According to r2SCAN+D3(BJ), V3TeSe5 (space group Cm) (remark: doubtful: a missing or small moment may come from starting with too little spin, or none) has a volume of 20.3 Å³ per atom.

At the MACE-MPA-0 (machine-learned potential) level, Nb₂WRe₅ (space group Imm2, no. 44) shows a volume of 15.8 Å³ per atom.

At the r2SCAN+D3(BJ) level, C₃H₆N₆O₅ (space group P2₁/c, no. 14) (at 1.5 GPa) shows a volume of 8.9 Å³ per atom. Measurements on C3H6N6O5 (P21/c) at ambient pressure find a volume of 9.64 Å³/atom (173 K, diffraction).

At the r2SCAN level, YMnCuP2 (space group I-4m2) (remark: not the ground state; doubtful: it relaxed to a cell whose proportions differ from the given one's by over 8%) shows a volume of 16.2 Å³ per atom.

According to MACE-MPA-0 (machine-learned potential), V₄C₂GaSn (space group P6̄m2, no. 187) has a volume of 12.8 Å³ per atom.

According to HSE06, Ba₂GaNbO₆ (space group P4/mmm, no. 123) (-0.8% uniaxial strain along [100]) has a volume of 13.1 Å³ per atom.

At the r2SCAN level, Sr₂In₆Ga (space group P3̄m1, no. 164) shows a volume of 27.3 Å³ per atom.

At the PBEsol level, UPt₂In (space group I4/mmm, no. 139) shows a volume of 19.1 Å³ per atom.

According to PBEsol, RuPt₂AgAl₄ (space group R3̄m, no. 166) has a volume of 14.2 Å³ per atom.

According to PBEsol, ReFeGe (space group P6₃/mmc, no. 194) has a volume of 12.9 Å³ per atom.

At the r2SCAN level, Mg₂PtAl (space group P6₃/mmc, no. 194) shows a volume of 17.7 Å³ per atom.

According to r2SCAN, AgCuZn₄ (space group C2/m, no. 12) (-1.5% biaxial strain in the (100) plane) has a volume of 13.9 Å³ per atom.

At the vdW-DF-C09 level, Cu₃AsSe₄ (space group P4̄3m, no. 215) shows a volume of 21.7 Å³ per atom.

According to r2SCAN, InAlSb₂ (space group R3m, no. 160) (+1% biaxial strain in the (0001) plane) has a volume of 32.7 Å³ per atom.

At the r2SCAN+rVV10 level, TiNb₄ (space group C2/m, no. 12) (-0.8% uniaxial strain along [100]) shows a volume of 17.6 Å³ per atom.

At the rVV10 level, C₆H₄Br₂O₂Se (space group Pc, no. 7) shows a volume of 13.6 Å³ per atom. Experimentally, it has a volume of 13.96 Å³/atom (120 K, diffraction).

According to r2SCAN, MgCoCuZn (space group Pmmm, no. 47) (remark: doubtful: a missing or small moment may come from starting with too little spin, or none) has a volume of 12.8 Å³ per atom.

According to r2SCAN, SrLaVO₄ (space group I4mm, no. 107) has a volume of 13.4 Å³ per atom.

According to HSE12s+SOC, Hg₂Zn₅S₇ (space group I4̄m2, no. 119) has a volume of 21.5 Å³ per atom.

According to LDA, Li2PtH6 (space group Fm-3m) (-1% uniaxial strain along [110]) has a volume of 7.7 Å³ per atom.

At the r2SCAN+D3(BJ) level, C₁₂H₁₂Cl₄N₂Pt (space group P1̄, no. 2) shows a volume of 11.4 Å³ per atom. Experiment gives it a volume of 11.68 Å³/atom (173 K, diffraction).

According to PBEsol, Cu3VSe2Te2 (space group R3m) has a volume of 22.7 Å³ per atom.

According to r2SCAN+rVV10, C5FeO5 (space group C2/c) (at 2 GPa) has a volume of 13.2 Å³ per atom. Experimentally, C5FeO5 (C2/c) at ambient pressure has a volume of 16.01 Å³/atom (diffraction).

At the PET-OMat-S (machine-learned potential) level, TaV₂Ni₆Zn₃ (space group Cmmm, no. 65) shows a volume of 12.4 Å³ per atom.